Simulation summary

When In1 K1 Sb4 (C2) is calculated with r2SCAN+rVV10, the formation enthalpy is -0.25 eV per atom.
When Lu1 S1 (P-6m2) is calculated with r²SCAN, the formation enthalpy is -1.99 eV per atom. As measured, Lu1 S1 (Fm-3m) has a formation enthalpy of -416.6 kJ/mol, or -2.159 eV/atom (powder, 298 K, Knudsen effusion mass spectrometry with Gibbs-Duhem integration).
We ran r²SCAN on Cu3 Ti2 (I4/mmm) and found that its formation enthalpy is -0.10 eV per atom. Experimentally, Cu3 Ti2 (I4/mmm) has a formation enthalpy of -46.8 kJ/mol, or -0.09701 eV/atom (calorimetry).
We ran r2SCAN+rVV10 on Mg2 S3 Sc1 (P-3m1) and found that its formation enthalpy is -1.84 eV per atom.
We ran r2SCAN+rVV10 on As1 Sc1 Te3 (Pnma) and found that its formation enthalpy is -0.68 eV per atom.
When PbMgSe2 (R-3m) is calculated with r2SCAN+rVV10, the formation enthalpy is -1.03 eV per atom.
We ran r2SCAN+rVV10 on Au1 O3 Sr2 (C2/m) and found that its formation enthalpy is -2.15 eV per atom.
We ran r²SCAN on Co3Ni2 (R-3m) and found that its formation enthalpy is 0.01 eV per atom.
When Ca1 Cu2 Ga1 (Pnma) is calculated with r²SCAN, the formation enthalpy is -0.28 eV per atom.
When zinc-blende GaSb (F-43m) is calculated with HSE06, the formation enthalpy is -0.25 eV per atom. When GaSb (F-43m) is measured, the formation enthalpy is -41.7 kJ/mol (ZnS type, 298 K).
We ran r2SCAN+rVV10 on Pb1 Pt2 Te3 (P-3m1) and found that its formation enthalpy is -0.43 eV per atom.
We ran r²SCAN on In2 N4 Ti5 (P-3m1) and found that its formation enthalpy is -1.43 eV per atom.
We ran r²SCAN on H1 O2 Ru1 (P21) and found that its formation enthalpy is -1.00 eV per atom.
When HgZnAs4 (P41) is calculated with r2SCAN+rVV10, the formation enthalpy is -0.06 eV per atom.
When Mo2 Ta1 V1 (Fm-3m) is calculated with r²SCAN, the formation enthalpy is -0.12 eV per atom.
We ran r2SCAN+rVV10 on Bi1 Pd2 (P63/mmc) and found that its formation enthalpy is -0.22 eV per atom.
We ran rev-vdW-DF2 on Bi1 Te5 (Cmcm) and found that its formation enthalpy is -0.03 eV per atom.
We ran r²SCAN on C12 Ge1 Si11 (P-4m2) and found that its formation enthalpy is -0.23 eV per atom.
We ran r²SCAN on Be1 Mg7 O40 Si16 (P2) and found that its formation enthalpy is -3.00 eV per atom.
We ran r2SCAN+rVV10 on Pt1 S2 Y4 (Cmcm) and found that its formation enthalpy is -1.73 eV per atom.
We ran GGA-PBEsol on Li1 Se2 Zr1 (I41/amd) and found that its formation enthalpy is -1.34 eV per atom.
We ran HSE06 on Li2 Nb4 O11 (R-3c) and found that its formation enthalpy is -2.66 eV per atom.
When Cs1 Cu1 Hf1 Te3 (Cmcm) is calculated with r2SCAN+rVV10, the formation enthalpy is -0.93 eV per atom.
When Ba7Cd2Zn4Hf4O21 (Cmmm) is calculated with r²SCAN, the formation enthalpy is -2.78 eV per atom.